DFT results

| Crystal | Symmetry | Case | Functional | Remark | Mean atomic volume [Å³/atom] | expt. |
|---|---|---|---|---|---|---|
| VTi₄CN₄ | R3m | +1.5% biaxial strain in the (0001) plane | SevenNet-l3i5 (machine-learned potential) | - | 9.7 | - |
| Mg₂BeS₂Se | P3m1 | - | MACE-MPA-0 (machine-learned potential) | - | 21.6 | - |
| CSiO₄ | P6₃ | - | PET-OMat-S (machine-learned potential) | - | 11.8 | - |
| Ni₂CoRuSi₈ | P2/m | at 2.5 GPa | WC | - | 13.3 | - |
| LaSrRbTeO₆ | F4̄3m | +1.6% biaxial strain in the (111) plane | PET-OMAD-S (machine-learned potential) | doubtful: the cells may differ in a second way, such as a distortion that only some of them made, so their differences needn't come from the stated change | 16.3 | - |
| Mo₂W₂SSe₇ | P3m1 | -1.6% biaxial strain in the (0001) plane | GFN1-xTB (tight binding) | - | 18.5 | - |
| 3R-tungsten(IV) sulfide | - | -2.4% biaxial strain in the (0001) plane | vdW-DF-C09 | - | 16.8 | unstrained WS2 (R3m): volume = 17.74 Å³/atom (diffraction) |
| Dy3EuPd4Ge4 | Pmmn | - | PBE+U | - | 20.2 | - |